| formula | symmetry | system | theory | volume [Å³ per atom] | lab value |
|---|---|---|---|---|---|
| monoclinic ordered Ge0.625Si0.375 | Cm, monoclinic | - | HSEsol | 21 | - |
| CsCl-type CoSi | - | - | OFR2 | 10 | - |
| Zr2Al | Amm2 | - | BEEF-vdW | 21 | - |
| half-Heusler NbIrGe | F-43m | - | HSE06 | 18 | NbIrGe (Pnma): volume = 15.52 Å³/atom (diffraction) |
| trigonal Cd2P2Ra | P-3m1, trigonal | - | PBEsol | 26 | - |
| monoclinic CdInTi10 | C2/m, monoclinic | uniaxial [100] strain of -2% | HSE12 | 18 | - |
| cubic C3Lu4 | I-43d, cubic | - | HISS | 16 | - |
| orthorhombic CdS6Zn5 | Pmm2, orthorhombic | - | r2SCAN | 20 | - |
| monoclinic AlBGaP2Sb | C2, monoclinic | - | PBEsol | 19 | - |
| L12 Fe3Pt | Pm-3m, cubic | (110) in-plane biaxial strain of -2.4% | HSE06 | 14 | unstrained Fe3Pt (Pm-3m): volume = 14.49 Å³/atom (diffraction) |
| monoclinic Ba4S8SiSn | Pm, monoclinic | - | r2SCAN | 29 | - |
| cubic AgLa5S8 | F-43m, cubic | - | r2SCAN | 30 | - |
| tetragonal Pt5Sn2 | P4/mmm, tetragonal | - | PBEsol | 17 | - |
| tetragonal CdSnTe4Zn2 | I-4, tetragonal | - | vdW-DF-cx | 34 | - |
| monoclinic CaGe2Se4Sr | P2/m, monoclinic | (001) in-plane biaxial strain of +1.2% | PET-OMat-S (machine-learned potential) | 27 | - |
| tetragonal F4O2Rb2Te | I4/m, tetragonal | - | r2SCAN+D3(BJ) | 18 | - |